Computed values

Experimentally, NiTi (Pm-3m) has a Young's modulus of 83 GPa (austenite), a C11 of 180 GPa (B2) and a C12 of 150 GPa (B2). Experimentally, NiTi (phase not stated) has a shear modulus of 27 GPa (parent (austenite) phase). Calculations on B2 NiTi (Pm3̄m) with DFT-PBEsol yield a near-Fermi-level density of states (DOS, window half-width ≈ 0.2 eV) of 1.379 states/eV per atom, a mean Fermi velocity ⟨vF⟩ of 3.458 10⁵ m/s, a modulus of rigidity (Hill average) of 30.10 GPa, a Young's modulus (Voigt–Reuss–Hill average) of 85.39 GPa, an elastic stiffness constant C11 of 191.3 GPa and an elastic stiffness constant C12 of 165.5 GPa.

Calculations on NbTi₃Si₂Ge₂ (Pmmm) with DFT-PBE (remark: doubtful: the k-mesh, or the interpolation on it, may be too coarse) yield a near-Fermi-level density of states (DOS, window half-width ≈ 0.2 eV) of 0.600 states/eV per atom.

Calculations on Li₇Mg (P6̄m2) (+0.8% biaxial strain in the (0001) plane) with DFT (LDA) yield a near-Fermi-level density of states (DOS, window half-width ≈ 0.2 eV) of 0.488 states/eV per atom.

Calculations on PtCoSi₂ (Pmn2₁) with WC yield a near-Fermi-level density of states (DOS, window half-width ≈ 0.2 eV) of 0.225 states/eV per atom.

As measured, ScRu (Pm-3m) has a melting point of 2033 K (thermal analysis and Pirani-Alterthum method). With DFT-PBEsol, we obtain for CsCl-type ScRu a near-Fermi-level density of states (DOS, window half-width ≈ 0.2 eV) of 0.902 states/eV per atom, a mean Fermi velocity ⟨vF⟩ of 5.301 10⁵ m/s and a Tm of 1858 K.

With DFT-PBE, we obtain for PtSeTe (P3m1) a near-Fermi-level density of states (DOS, window half-width ≈ 0.2 eV) of 0.323 states/eV per atom.

Calculations on LaAuAl₃ (I4mm) with BLYP yield a near-Fermi-level density of states (DOS, window half-width ≈ 0.2 eV) of 0.294 states/eV per atom.

Calculations on Ni₂AsSb (P6̄m2) (+1.5% uniaxial strain along [11-20]) with DFT-r2SCAN yield a near-Fermi-level density of states (DOS, window half-width ≈ 0.2 eV) of 0.475 states/eV per atom, a mean Fermi velocity ⟨vF⟩ of 6.156 10⁵ m/s, an elastic strain energy of 1.542 meV per atom and an axial stress under uniaxial loading (tensile positive) of 2.000 GPa.